{"formula": "Ba4Ti2O7", "sg": "C2/m", "xc": "r2SCAN meta-GGA", "volume [Å³ per atom]": 16.6}
{"formula": "Hf₂Zr₂Ag₅", "sg": "#139", "case": "nonmagnetic calculation", "xc": "r2SCAN meta-GGA", "volume [Å³ per atom]": 19.7}
{"formula": "SrTc₂As₂", "sg": "#139", "xc": "r2SCAN meta-GGA", "volume [Å³ per atom]": 20.6}
{"formula": "MgAuGa₂", "sg": "#194", "xc": "r2SCAN meta-GGA", "volume [Å³ per atom]": 18.3}
{"formula": "Re₂FeB₂", "sg": "#71", "case": "nonmagnetic calculation", "xc": "r2SCAN meta-GGA", "volume [Å³ per atom]": 9.8}
{"formula": "barium zincate (BaZnO₂)", "sg": "#152", "xc": "GGA-PBE", "volume [Å³ per atom]": 17.3, "measured": "volume 16.84 Å³/atom (diffraction)"}
{"formula": "Ba₂SrTeO₆", "sg": "#148", "xc": "r2SCAN meta-GGA", "volume [Å³ per atom]": 15.9}
{"formula": "CrSe", "sg": "P4/nmm", "xc": "r2SCAN meta-GGA", "volume [Å³ per atom]": 22.8, "measured": "CrSe (P63/mmc): volume 17.69 Å³/atom (diffraction)"}
{"formula": "YNi₂Al₃", "sg": "#191", "xc": "GGA-PBE", "volume [Å³ per atom]": 16.0}
{"formula": "cobalt metagermanate (CoGeO₃)", "sg": "#43", "xc": "r2SCAN+U", "volume [Å³ per atom]": 10.5, "measured": "CoGeO3 (C2/c): volume 11.11 Å³/atom (diffraction)"}
{"formula": "CrRuSbO₆", "sg": "#102", "xc": "r2SCAN meta-GGA", "volume [Å³ per atom]": 10.7}
{"formula": "Tb₃BiO₆", "sg": "#146", "xc": "r2SCAN meta-GGA", "volume [Å³ per atom]": 15.2}